Simulation summary

crystal & symmetry & theory & static dielectric constant κ & experimental value \\
\hline
K$_{4}$Po$_{3}$ & R-3m, #166 & r²SCAN+rVV10 & 8.1 & - \\
SrTa4O11 & P6322 & r²SCAN & 39.9 & - \\
RbTaB$_{2}$O$_{6}$ & Cm, #8 & r²SCAN & 16.0 & - \\
KAl(SO4)2 & R-3 & r²SCAN & 6.2 & - \\
elpasolite Cs₂NaBiF₆ & Fm3̄m, No. 225 & HSE & 10.1 & - \\
SnRe2O9 & C2/c & r²SCAN & 7.2 & - \\
Ca$_{2}$MgN$_{2}$ & Cmc2$_{1}$, #36 & r²SCAN & 17.8 & - \\
PbHfO3 & R3m & r²SCAN & 52.9 & PbHfO3 (perovskite): static permittivity 100 \\
CaBe2P2 & P-3m1 & r²SCAN & 14.2 & - \\
Mg(N$_{3}$)$_{2}$ & Pnnm, #58 & r²SCAN & 5.2 & - \\
CuAgLu₂Te₄ & Cm & r²SCAN+rVV10 & 16.1 & - \\
K$_{3}$AuSe$_{2}$ & R-3c, #167 & r²SCAN+rVV10 & 6.2 & - \\
rock salt MgO & - & r²SCAN & 9.8 & static permittivity 9.65 (periclase, at 1 MHz) \\
CeBiO$_{3}$(IO$_{3}$) & Pca2$_{1}$, #29 & r²SCAN+D4 & 27.6 & - \\
AlSb & F-43m, #216 & r²SCAN+rVV10 & 11.4 & static permittivity 11 (zincblende) \\
PbBi$_{2}$Po$_{2}$Te$_{2}$ & R-3m, #166 & r²SCAN+rVV10 & 123.3 & - \\
Zn(SeCN)$_{2}$ & I-4, #82 & r²SCAN & 4.5 & - \\
RbNaSiO3 & Pc & r²SCAN & 6.7 & - \\
2H-SnS$_{2}$ & - & r²SCAN+rVV10 & 13.1 & static permittivity 17.8 (in the basal plane) \\
BaAg2Se2 & P-3m1 & r²SCAN+rVV10 & 13.5 & - \\
TlBiS$_{2}$ & R-3m, #166 & r²SCAN & 105.6 & - \\
BaAlF$_{5}$ & P2$_{1}$2$_{1}$2$_{1}$, #19 & r²SCAN & 8.3 & - \\
Cs2HfCl4F2 & C2/m & r²SCAN+rVV10 & 5.2 & - \\
LiScS$_{2}$ & R-3m, #166 & r²SCAN+rVV10 & 18.2 & - \\